formula	space group	system	expt.	theory	result
monoclinic CoSe2	No. 12	-	CoSe2 (Pa-3): volume = 16.76 Å³/atom (diffraction)	r²SCAN	volume 17.1 Å³/atom
cubic AlCuFeTi	No. 216	(110) surface, 16.6 Å film	-	r²SCAN	work function 4.40 eV
trigonal Cu2SrSe2	No. 164	(11-20) surface, 8.2 Å film	-	TASK	electron affinity 1.38 eV
monoclinic Ti6C2NO3	No. 12	neutral vacancy on the Ti sublattice (VTi) (site 2 of 2), 36-atom cell, from the pure elements	-	MACE-MPA-0 (machine-learned potential)	defect formation energy 2.47 eV